Formula	Symmetry	Case	experiment	Theory	Result
PdSnSe	Pca21	-	-	HSE06 hybrid DFT	computed E_gap 0.00 eV
FeMoO3	R-3	-	-	HSE06, on the structure from r2SCAN+U	high-frequency dielectric constant 8.21
Zn2InSbO6	R3	-	-	HSE06 hybrid DFT	mean atomic volume 11.4 Å³/atom
Na3AlCH2Se2	Pbca	-	-	a learned potential, on a structure that the potential relaxed and DFT didn't	equilibrium volume V0 from ML force field relaxation only (no DFT relaxation) 18.64 Å³/atom; MLIP formation energy (MLIP-relaxed structure, no DFT relaxation) -0.767 eV atom⁻¹; ΔE_MLIP vs. competing phases (MLIP-relaxed, not DFT-relaxed) 98 meV per atom
MgNb4O10	P1	-	-	r2SCAN meta-GGA	G 80 GPa; Young's modulus E 206 GPa
Ta2W3Si10(20-1) slab	C2/m	-	-	r2SCAN meta-GGA	γ_surf 2.43 J m-2
ScIrAl	Cmcm	(130) surface	-	r2SCAN meta-GGA	electron work function 3.95 eV
KNa2PO4	Pna2_1	-	-	DFT (PBEsol)	G 19 GPa; Young's modulus E 50 GPa
LiBiSe2(100) slab	I4_1/amd	-	-	r2SCAN+rVV10	IP 5.12 eV
CdZnSnTe4	I-4	carriers: holes, per-atom: 0.1	-	r2SCAN meta-GGA	r2SCAN Tc for p-type doping of 0.1 holes per atom 0.4 K; anisotropic Tc at a doping of 0.1 holes per atom (r2SCAN) 0.4 K; electron-phonon coupling strength calculated with r2SCAN at a hole concentration of 0.1 per atom 0.43; Allen–Dynes log-average phonon frequency (0.1 holes/atom, r2SCAN) 6.2 meV
ScTiN2	R-3m	spin-orbit: if heavy	-	phonons alone in r2SCAN, at 300 K	phonon-limited electrical resistivity at 300 K (r2SCAN, including any spin-orbit correction) 15.26 μΩ-cm; electron MFP at 300 K (r²SCAN, incl. SOC correction if any) 6.8 nm
beta-carborundum	-	-	smallest direct gap 6.0 eV (cubic, 300 K)	HSE06 hybrid DFT	computed lowest direct bandgap 5.73 eV
Cd2In4Sn2AsP7	Cm	-	-	r2SCAN+rVV10	ΔHf -0.24 eV atom⁻¹
Ni2VO4F	P2_1/c	-	-	r2SCAN+U	G 40.5 GPa; Young's modulus E 105 GPa
Ti2OTe2	I4/mmm	-	-	r2SCAN+D4	ΔHf -1.68 eV atom⁻¹
L12 Co3Pt(111) slab	-	-	-	r2SCAN meta-GGA	γ_surf 2.06 J m-2
Ba6Y2Al4O15	P2/c	-	-	r2SCAN meta-GGA	magnetic moment 0.00 μB per atom
Ba3AsN	Pnma	-	-	HSE06 hybrid DFT	computed E_gap 1.07 eV
Be4Al7CrO16	Pm	-	-	r2SCAN+U	magnetic moment 0.00 μB per atom
SnO2	Pbcn	-	SnO2 (P42/mnm): band gap 3.6 eV (300 K, optical)	r2SCAN meta-GGA	computed E_gap 1.95 eV
ScTaC2	R-3m	spin-orbit: if heavy	-	the Boltzmann equation for a metal (r2SCAN, scaled by Ziman's formula, with PBEsol's spin-orbit correction)	phonon-limited resistivity at 77 K from the Ziman formula (r2SCAN, including any spin-orbit correction) 2.05 μΩ-cm
WO3 (tungstia)	Iba2	-	WO3 (P21/c): volume 13.22 Å³/atom (diffraction)	HSE06 hybrid DFT	mean atomic volume 16.4 Å³/atom
LaMo5ReSe2S6	P1	-	-	r2SCAN meta-GGA	bulk modulus K 80 GPa
MgHfNbN3(010) slab	Imm2	-	-	DFT (PBEsol)	electron work function 2.53 eV
ZrSnO4	Cmmm	-	-	HSEsol	ΔHf -2.69 eV atom⁻¹
Au3TaTe4	P-43m	temperature: 300	-	r2SCAN+rVV10	highest principal lattice thermal conductivity (LTC) at 300 K from an r2SCAN phonon BTE calculation 1.82 W m-1 K-1; isotropic average of the lattice thermal conductivity tensor at 300 K without isotopic disorder (phonon Boltzmann equation, r2SCAN meta-GGA) 1.83 W m-1 K-1; four-phonon contribution to the total scattering rate of heat-carrying phonons at 300 K (BTE, r2SCAN) 21.0 %; κ-weighted median phonon MFP (r2SCAN, BTE, 300 K) 90.3 nm; lattice contribution to the thermal conductivity along a at 300 K (Boltzmann transport, r2SCAN functional) 1.82 W m-1 K-1; b-axis κl at T = 300 K obtained by solving the BTE with the r²SCAN functional 1.82 W m-1 K-1
RaNbO3	P63/mmc	-	-	r2SCAN meta-GGA	ΔHf -2.98 eV atom⁻¹
NaCl-type scandium monoselenide	-	spin-orbit: if heavy	-	r2SCAN with the coupling to phonons	r2SCAN electronic specific heat coefficient γ, including any spin-orbit correction 7.05 mJ/(mol K²)
Y5Ni2Rh3(10-14) slab	R-3m	-	-	r2SCAN meta-GGA	γ_surf 1.33 J m-2
ZrCuSiAs-type LaZnAsO	P4/nmm	-	-	HSE06 hybrid DFT	magnetic moment 0.00 μB per atom
MgCuSn	F-43m	-	volume 20.09 Å³/atom (diffraction)	r2SCAN+rVV10	mean atomic volume 19.4 Å³/atom
IrTaO4	P-42_1m	-	-	r2SCAN meta-GGA	ΔHf -2.08 eV atom⁻¹